| crystal | space group | case | method | remark | result | lab value |
|---|---|---|---|---|---|---|
| Cd1 Mg1 O2 | Pmmn | - | HSE06+BSE | - | index of refraction at 589 nm (excitons included) 2.232 | - |
| Br1 Ca4 Cl1 P2 | P2/m | - | DFT-PBEsol | - | wavenumber of the lowest-lying optical phonon at the Brillouin zone centre (negative if imaginary) 76.54 cm⁻¹; mean clamped-ion dielectric constant 5.803; direction-averaged n(0) 2.409 | - |
| GaAlAs2 | P3m1 | +1% biaxial strain in the (0001) plane | DFT (r2SCAN) | - | a 4.040 Å; c 6.565 Å; mass per unit volume 4.413 g/cm³; nearest-neighbor distance averaged over all atoms 2.467 Å; distance from gallium to the closest atom in its first coordination shell 2.466 Å; maximum first-shell bond length around gallium 2.475 Å | - |
| Hf3 N2 | R3m | - | r²SCAN+rVV10 | - | formation energy per atom -1.6 eV/atom | - |
| Ca3 Pb2 Pd6 Sn1 | Immm | - | DFT (LDA) | doubtful: it includes the strain energy of another functional's geometry | formation energy per atom -0.6 eV/atom | - |
| SrSiO3 | Pm-3m | -1.5% uniaxial strain along [110] | rigid-ion Morse (force field) | - | elastic strain energy 1.713 meV per atom; uniaxial stress σ (positive in tension) -3.556 GPa | - |
| Ni1 Pt2 Ta1 | I-4m2 | - | hybrid DFT (HSE06) | - | N(E) within ~0.2 eV of E<sub>F</sub> 0.251 states/eV per atom; mean magnitude of the group velocity on the Fermi surface 6.907 10⁵ m/s | - |
| monoclinic nickel diphosphide | - | - | M06-SX | doubtful: the k-points may have missed a band edge, or a crossing of bands | theoretical min. direct gap 1.700 eV | band gap 0.73 eV (optical absorption edge at room temperature) |
| zirconium silicon telluride | P4/nmm | - | rVV10 | - | mean atomic volume 23 A^3/atom | volume 21.58 Å³/atom (diffraction) |
| Cl3 H4 N1 Pb1 | R3 | external pressure of 4 GPa | DFT (r2SCAN) | without LO-TO splitting | top zone-centre optical mode 3431 cm⁻¹ | - |
| RbScGeBr3Cl3 | P1 | - | DFT (r2SCAN) | - | mean clamped-ion dielectric constant 3.280; direction-averaged n(0) 1.811 | - |
| Al1 Ca1 Pd1 Si2 | I-4m2 | - | mBEEF | - | theoretical band gap 0.0 eV | - |